Simulation summary

| Formula | Space group | Case | measured | Method | Remark | Result |
|---|---|---|---|---|---|---|
| YGaO3 | R3c | - | - | HSE06 hybrid DFT | doubtful: it includes the strain energy of another functional's geometry | enthalpy of mixing ΔH_mix from the R-3c end members Ga₂O₃ and Y₂O₃ 10.20 meV atom⁻¹ |
| InSbS₄ | P2/m, No. 10 | -1.5% uniaxial deformation along [010], cell otherwise fixed | - | LDA+SOC | - | computed smallest direct gap 0.621 eV |
| TaB₂ | Pmmn, No. 59 | - | TaB2 (P6/mmm): volume 8.81 Å³/atom (diffraction) | r2SCAN meta-GGA | - | volume 10.5 Å³ per atom |
| LiTiPtAl | F-43m, No. 216 | - | - | r2SCAN meta-GGA | - | average electron effective mass 0.72 m_0 |
| In₅P₃AsSb | R3m, No. 160 | - | - | PET-MAD-S 1.6 (machine-learned potential) | - | formation enthalpy -0.32 eV/atom |
| MnPdCuGe₂ | I-4m2, No. 119 | - | - | HSE03 | without LO-TO splitting | maximum zone-center phonon frequency (no LO-TO splitting) 304 cm^-1 |
| MgHfCu₂ | P4/mmm, No. 123 | - | - | r2SCAN meta-GGA | - | volume 16.2 Å³ per atom |
| wurtsalt ZnZrN₂ | - | - | - | B1WC | - | computed bandgap 3.25 eV |